DFT results

At the HSE level, SrSn3O4 (P-62c) shows a magnetic moment per atom of 0.0 Bohr magnetons per atom.
At the r2SCAN+rVV10 level, Li₇MgCu₄Ge₃Si(022̄1) (R3m) (alternative slab cut) shows an E_surf of 1.0 J/m².
At the r2SCAN+rVV10 level, ordered Cs₂Te₁.₅S₁.₅(010) (P1) shows an E_surf of 0.3 J/m².
At the r2SCAN+rVV10 level, Cs₆Ta₅ReOCl₄F₃₀ (P1) shows a computed E_gap of 1.6 eV.
According to r²SCAN, Mg₂Ti₃Rh₂AuIn₃ (I4̄m2) has a bulk modulus of 124 GPa.
At the DD-r2SCANH with spin-orbit coupling level, FrH (P63/mmc) shows a bandgap difference (lowest direct − fundamental, DD-r2SCANH) of 0.32 eV.
According to HSE, TlScZr₂Se₆ (R3̄) has a computed E_gap of 1.4 eV.
According to r²SCAN, Ba₂TiNbO₆ (Fm3̄m) has a magnetic moment per atom of 0.0 Bohr magnetons per atom.
According to r²SCAN, the (001) surface of LaBiV2O8 (I-4) has an E_surf of 0.6 J/m².
At the isotropic Eliashberg theory in r2SCAN level, SrGaSn (P3m1) shows a T_c (iso. Eliashberg, r2SCAN) of 4.4 K.
According to Boltzmann equation in PET-OMat, on a structure that the potential relaxed and DFT didn't, Ba₃Gd₂Te₂O₁₂ (P4₂/mcm) (temperature: 300) has an average phonon thermal conductivity at room temperature from Boltzmann transport with an ML potential of 2.83 W m-1 K-1, a κ_ph at room temperature along the most thermally conductive direction, from the BTE using a machine learning potential (MLP) of 3.31 W m-1 K-1, a lattice thermal conductivity along the least conductive direction at room temperature (BTE, machine-learned potential) of 2.59 W m-1 K-1, a max-to-min anisotropy ratio of the phonon thermal conductivity at room temperature from BTE calculations with a machine-learned force field of 1.28, an average isotopically pure lattice thermal conductivity at room temperature (BTE, machine-learning potential) of 2.84 W m-1 K-1 and a mean relative phonon linewidth at room temperature (BTE, machine-learning potential) of 2.02 %.
According to r²SCAN, La4Si2O7S3 (I41/amd) (remark: with a line 81% as strong at 121 cm⁻¹) has a wavenumber of the most intense Raman band in the 120–400 cm⁻¹ region of 341 1/cm.
At the r²SCAN level, MgBeS₂ (I4̄2d) shows a volume of 18 Å³/atom.
According to HSE, Cs₂RbSrSiS₄I (P2₁/c) has a computed minimum direct energy gap of 4.21 eV and a computed electronic band gap E_g with SOC included of 4.15 eV.
At the r2SCAN+D4 level, germanium monotelluride (Cmc2₁) shows a G-modulus of 13 GPa and an elastic modulus of 33 GPa. When GeTe (R3m) is measured, the shear modulus is 23.4 GPa (ultrasonic pulse-echo time of flight) and the Young's modulus is 50.9 GPa (resonant ultrasound spectroscopy at room temperature).
According to HSE, arsenic pentaselenide (Ama2) has a computed E_gap of 1.8 eV.
At the r²SCAN level, ZrTi₃N₃ (Cm) shows a theoretical density of 5.65 g/cm3 and a total density of states (TDOS) at E_F of 0.457 per eV per atom.
At the AMSET without the carriers' screening of phonons (r2SCAN's bands fitted to HSE06's, with spin-orbit coupling) level, CaBiTe4 (P-3m1) (temperature: 600, bands: hse06, carriers: holes, doping: 19) shows a p-type carrier mobility at 600 K computed with AMSET of 3 cm²/Vs, a hole mobility μ_h at 600 K along the second-highest-mobility axis (AMSET) of 4 cm²/Vs, a Fröhlich scattering fraction for holes in the impurity-free crystal at 600 K of 78 %, a Fröhlich scattering rate for holes in the pristine material at 600 K of 275.6 per ps, a hole mobility at p = 10¹⁹ cm⁻³ and 600 K (AMSET) of 3 cm²/Vs and an AMSET-predicted p-type electrical conductivity at a carrier density of 10¹⁹ cm⁻³ and T = 600 K of 5 S/cm.
According to HSE, trigonal yttrium oxide sulfide has a computed minimum direct energy gap of 4.39 eV.
At the r²SCAN level, discandium carbide (R3̄m) (remark: the magnetic order is undecided) shows a magnetic moment per atom of 0.1 Bohr magnetons per atom.
At the r²SCAN level, CdZnGeSe4 (I-4) shows an enthalpy of formation of -0.6 eV per atom.
At the r²SCAN level, ordered Ta₀.₅Nb₀.₅C(101̄0) (P6₃/mmc) shows an E_surf of 2.2 J/m².
At the r2SCAN+rVV10 level, Zn₂AuInTe₄ (Pc) shows a G-modulus of 20 GPa and an elastic modulus of 53 GPa.
At the r²SCAN level, ScHf₃C₄ (Pm3̄m) shows a root mean square Fermi velocity of 6.80 10⁵ m/s, an ω_p,a of 5.04 eV, an ω_p,b of 5.04 eV and an ω_p,c of 5.04 eV.
According to r²SCAN, MgZn₃GaAsSe₄(112̄0) (R3m) has an E_surf of 0.5 J/m².
According to r2SCAN+rVV10, Rb₈In₂₇Sb₁₉ (P4̄) has an enthalpy of formation of -0.3 eV per atom.
At the r²SCAN level, Ni2ScIn2SnO8 (C2/m) shows a theoretical density of 6.13 g/cm3, a ΔE vs. competing phases of 121 meV atom⁻¹, a cohesive energy E_c of 5.03 eV per atom and a total density of states (TDOS) at E_F of 0.17 per eV per atom.
At the phonons at Γ and the response to a field (r2SCAN+rVV10) level, stannite-type Cu₂CdSiTe₄ shows a low-frequency dielectric constant used as input to AMSET of 12.5 and an effective polar optical phonon energy of 19 meV.
At the r2SCAN+rVV10 level, the (001) surface of Ag2Ti2VO6(PO4) (Pna21) shows an E_surf of 0.7 J/m².
According to r²SCAN, La2IrSi3 (P6/mmm) has a ρ_ph(300 K) along the best-conducting direction (r2SCAN) of 39.79 uOhm cm, a resistivity ratio of the least conductive to the most conductive direction at the r2SCAN level of 1.05, a Ziman resistivity ρ_e-ph at T = 77 K (r²SCAN) of 6.15 uOhm cm, a phonon-limited temperature coefficient of resistivity α (300 K) of 0.372 % per K, a τ_Drude (300 K, r2SCAN) of 16.4 fs and a Drude plasma frequency calculated with r2SCAN of 2.72 eV.
At the phonons alone in PBEsol, with the spins held in order, at 300 K level, FeIr7 (Fm-3m) shows an electron mean free path due to electron-phonon scattering at room temperature of 6.2 nm and an electron-phonon resistivity ρ_e-ph at room temperature of 11.78 uOhm cm.
According to r²SCAN, Ga₂Nb₄O₁₃(111̄) (C2/m) has an E_surf of 0.9 J/m².